How well do first-principles methods describe Nb5Si3 (I4/mcm)?

Formation energy: experiment: -108 kcal/mol, or -0.585 eV/atom (formation enthalpy, 298 K); -451.9 kJ/mol, or -0.5855 eV/atom (formation enthalpy, tetragonal, 298 K); -516 kJ/mol, or -0.669 eV per atom (formation enthalpy, give or take 0.025, at 298 K) | calculated: LDA -0.717 eV/atom; LAK -0.753 eV/atom; PBE0 -0.853 eV/atom; r2SCAN-L -0.656 eV/atom; HSE06 -0.825 eV/atom; revPBE+D3 -0.803 eV/atom; AM05 -0.768 eV/atom; PBEsol -0.734 eV/atom; RPA, on the r2SCAN structure -0.69 eV/atom; r2SCAN -0.738 eV/atom; rVV10 -0.609 eV/atom; OFR2 -0.691 eV/atom; PET-OMat (a learned potential that was trained on PBE), at its own relaxed structure and not DFT's -0.67 eV/atom; PBE -0.689 eV/atom